Sr3Ir4Ga4 [I-43m] / r2SCAN meta-GGA / plasma energy: 2.3 eV / root mean square Fermi speed: 0.32 ×10⁶ m/s / states of both spins at Fermi level: 0.43 per eV per atom / electron phonon coupling lambda: 0.35 / transport electron phonon coupling: 0.35 / phonon energy below which half of the transport coupling lies: 12 meV
AlMo₂ScC₂ MAX phase / r2SCAN meta-GGA / plasma energy: 2.8 eV / root mean square Fermi speed: 0.27 ×10⁶ m/s / coupling weighted logarithmic mean phonon energy: 23 meV / coupling weighted root mean square phonon energy: 39 meV / lambda times mean square phonon energy: 920 meV² / phonon energy below which half of lambda lies: 21 meV
hexagonal Rh₃GdB₂ [P6/mmm, No. 191] / GGA-PBEsol / plasma energy (carriers by spin, majority): 3.4 eV / states at Fermi level (carriers by spin, majority): 0.27 per eV per atom / electron phonon coupling lambda (carriers by spin, majority): 0.75 / transport electron phonon coupling (carriers by spin, majority): 0.85 / plasma energy (carriers by spin, minority): 3.5 eV / states at Fermi level (carriers by spin, minority): 0.25 per eV per atom
orthorhombic ZnY₄Te₃ [Cmmm, No. 65] / r2SCAN meta-GGA / plasma energy: 2.4 eV / root mean square Fermi speed: 0.45 ×10⁶ m/s / coupling weighted logarithmic mean phonon energy: 13 meV / coupling weighted root mean square phonon energy: 15 meV / lambda times mean square phonon energy: 42 meV² / phonon energy below which half of lambda lies: 14 meV
hexagonal Cu₂La₂GeSi [P6̄m2, No. 187] / r2SCAN meta-GGA / plasma energy (a): 2.4 eV / plasma energy (c): 1.2 eV
CuAl2-type Ta2Ni [I4/mcm] / PBEsol + SOC / plasma energy: 3.7 eV / root mean square Fermi speed: 0.27 ×10⁶ m/s / coupling weighted logarithmic mean phonon energy: 14 meV / coupling weighted root mean square phonon energy: 17 meV / lambda times mean square phonon energy: 190 meV² / phonon energy below which half of lambda lies: 14 meV
tau4-Al₃FeSi₂ [Pbcn, No. 60] / r2SCAN meta-GGA / plasma energy: 2.7 eV / root mean square Fermi speed: 0.37 ×10⁶ m/s / coupling weighted logarithmic mean phonon energy: 26 meV / coupling weighted root mean square phonon energy: 30 meV / lambda times mean square phonon energy: 470 meV² / phonon energy below which half of lambda lies: 26 meV
La2NiSb4 [P-4m2] / r2SCAN meta-GGA / plasma energy: 3.6 eV / root mean square Fermi speed: 0.52 ×10⁶ m/s / states of both spins at Fermi level: 0.52 per eV per atom / electron phonon coupling lambda: 0.40 / transport electron phonon coupling: 0.44 / phonon energy below which half of the transport coupling lies: 12 meV
ScAu3 [Pmmn] / r2SCAN meta-GGA / plasma energy: 4.8 eV / root mean square Fermi speed: 0.66 ×10⁶ m/s / coupling weighted logarithmic mean phonon energy: 10 meV / coupling weighted root mean square phonon energy: 14 meV / lambda times mean square phonon energy: 60 meV² / phonon energy below which half of lambda lies: 9.0 meV
orthorhombic ZrSc₃N₄ [Cmmm, No. 65] / r2SCAN meta-GGA / plasma energy: 5.1 eV / root mean square Fermi speed: 0.87 ×10⁶ m/s / coupling weighted logarithmic mean phonon energy: 47 meV / coupling weighted root mean square phonon energy: 52 meV / lambda times mean square phonon energy: 780 meV² / phonon energy below which half of lambda lies: 57 meV
tetragonal GaInMg₂Ba [I4mm, No. 107] / r2SCAN meta-GGA / plasma energy (a): 4.2 eV / plasma energy (c): 5.3 eV
BaNiSn3 [I4mm] / r2SCAN meta-GGA / plasma energy (a): 4.5 eV / plasma energy (c): 3.6 eV
rhombohedral TaZrC₂ [R3̄m, No. 166] / PBEsol + SOC / plasma energy: 6.0 eV / root mean square Fermi speed: 0.76 ×10⁶ m/s / coupling weighted logarithmic mean phonon energy: 33 meV / coupling weighted root mean square phonon energy: 48 meV / lambda times mean square phonon energy: 1200 meV² / phonon energy below which half of lambda lies: 27 meV
hexagonal Bi₂CoHf₆ [P6̄2m, No. 189] / r2SCAN meta-GGA / plasma energy (a): 1.7 eV / plasma energy (c): 5.2 eV
tetragonal SnAuNb₂ [I4/mmm, No. 139] / r2SCAN meta-GGA / plasma energy (a): 5.2 eV / plasma energy (c): 3.4 eV
hexagonal Hf (hafnium) [P6₃/mmc, No. 194] / PBEsol + SOC / plasma energy: 4.4 eV / root mean square Fermi speed: 0.37 ×10⁶ m/s / coupling weighted logarithmic mean phonon energy: 9.8 meV / coupling weighted root mean square phonon energy: 11 meV / lambda times mean square phonon energy: 110 meV² / phonon energy below which half of lambda lies: 11 meV
B8 aluminum phosphide / r2SCAN meta-GGA / plasma energy: 3.1 eV / root mean square Fermi speed: 0.82 ×10⁶ m/s / coupling weighted logarithmic mean phonon energy: 26 meV / coupling weighted root mean square phonon energy: 30 meV / lambda times mean square phonon energy: 250 meV² / phonon energy below which half of lambda lies: 26 meV
Ba4Bi3 [I-43d] / r2SCAN meta-GGA / plasma energy: 1.6 eV / root mean square Fermi speed: 0.19 ×10⁶ m/s / states of both spins at Fermi level: 1.21 per eV per atom / electron phonon coupling lambda: 0.43 / transport electron phonon coupling: 0.45 / phonon energy below which half of the transport coupling lies: 6.5 meV
tetragonal InRh₄MgSc₂ [P4/mmm, No. 123] / r2SCAN meta-GGA / plasma energy: 4.3 eV / root mean square Fermi speed: 0.60 ×10⁶ m/s / states of both spins at Fermi level: 0.32 per eV per atom / electron phonon coupling lambda: 0.12 / transport electron phonon coupling: 0.13 / phonon energy below which half of the transport coupling lies: 17 meV
orthorhombic AuMg₂Ca [Cmcm, No. 63] / PBEsol + SOC / plasma energy (a): 4.8 eV / plasma energy (b): 3.5 eV / plasma energy (c): 4.1 eV
cubic Ta₄Sr₃O₁₂ [Im3̄, No. 204] / r2SCAN meta-GGA / plasma energy: 3.8 eV / root mean square Fermi speed: 0.63 ×10⁶ m/s / coupling weighted logarithmic mean phonon energy: 35 meV / coupling weighted root mean square phonon energy: 49 meV / lambda times mean square phonon energy: 490 meV² / phonon energy below which half of lambda lies: 40 meV
Sr2ScPd7P3 [I-4m2] / r2SCAN meta-GGA / plasma energy (a): 3.7 eV / plasma energy (c): 1.2 eV
body-centered cubic niobium / r2SCAN meta-GGA / plasma energy: 9.3 eV / root mean square Fermi speed: 0.65 ×10⁶ m/s / states of both spins at Fermi level: 1.39 per eV per atom / electron phonon coupling lambda: 1.60 / transport electron phonon coupling: 1.43 / phonon energy below which half of the transport coupling lies: 15 meV [experiment: plasma energy 7.91 eV (from infrared Drude fit, optical), electron–phonon coupling constant 0.9 (by McMillan's formula, from measured Tc and Debye temperature)]
orthorhombic LaGe₅ [Immm, No. 71] / r2SCAN meta-GGA / plasma energy: 6.2 eV / root mean square Fermi speed: 0.85 ×10⁶ m/s / coupling weighted logarithmic mean phonon energy: 9.7 meV / coupling weighted root mean square phonon energy: 12 meV / lambda times mean square phonon energy: 170 meV² / phonon energy below which half of lambda lies: 9.7 meV
orthorhombic InZnSr₃ [Cmcm, No. 63] / r2SCAN meta-GGA / plasma energy: 2.4 eV / root mean square Fermi speed: 0.36 ×10⁶ m/s / coupling weighted logarithmic mean phonon energy: 7.5 meV / coupling weighted root mean square phonon energy: 8.9 meV / lambda times mean square phonon energy: 26 meV² / phonon energy below which half of lambda lies: 7.0 meV
rhombohedral Ga₇Cs [R3̄m, No. 166] / r2SCAN meta-GGA / plasma energy: 2.6 eV / root mean square Fermi speed: 0.53 ×10⁶ m/s / coupling weighted logarithmic mean phonon energy: 9.7 meV / coupling weighted root mean square phonon energy: 14 meV / lambda times mean square phonon energy: 120 meV² / phonon energy below which half of lambda lies: 8.8 meV
hexagonal AlCu₃ [P6₃/mmc, No. 194] / r2SCAN meta-GGA / plasma energy: 8.2 eV / root mean square Fermi speed: 1.01 ×10⁶ m/s / states of both spins at Fermi level: 0.31 per eV per atom / electron phonon coupling lambda: 0.27 / transport electron phonon coupling: 0.27 / phonon energy below which half of the transport coupling lies: 18 meV
hexagonal CuBa [P6₃/mmc, No. 194] / r2SCAN meta-GGA / plasma energy (a): 2.7 eV / plasma energy (c): 2.7 eV
hexagonal InPdY [P6̄2m, No. 189] / r2SCAN meta-GGA / plasma energy: 3.8 eV / root mean square Fermi speed: 0.36 ×10⁶ m/s / coupling weighted logarithmic mean phonon energy: 11 meV / coupling weighted root mean square phonon energy: 13 meV / lambda times mean square phonon energy: 130 meV² / phonon energy below which half of lambda lies: 13 meV
cubic HgLi₃ [Fm3̄m, No. 225] / r2SCAN meta-GGA / plasma energy: 6.8 eV / root mean square Fermi speed: 0.88 ×10⁶ m/s / coupling weighted logarithmic mean phonon energy: 7.1 meV / coupling weighted root mean square phonon energy: 18 meV / lambda times mean square phonon energy: 260 meV² / phonon energy below which half of lambda lies: 5.1 meV
tetragonal In₂AuMg₄ [I4/mmm, No. 139] / PBEsol + SOC / plasma energy: 6.6 eV / root mean square Fermi speed: 1.06 ×10⁶ m/s / states of both spins at Fermi level: 0.33 per eV per atom / electron phonon coupling lambda: 0.35 / transport electron phonon coupling: 0.33 / phonon energy below which half of the transport coupling lies: 10 meV
ScPtIn [P-62m] / r2SCAN meta-GGA / plasma energy (a): 3.1 eV / plasma energy (c): 4.8 eV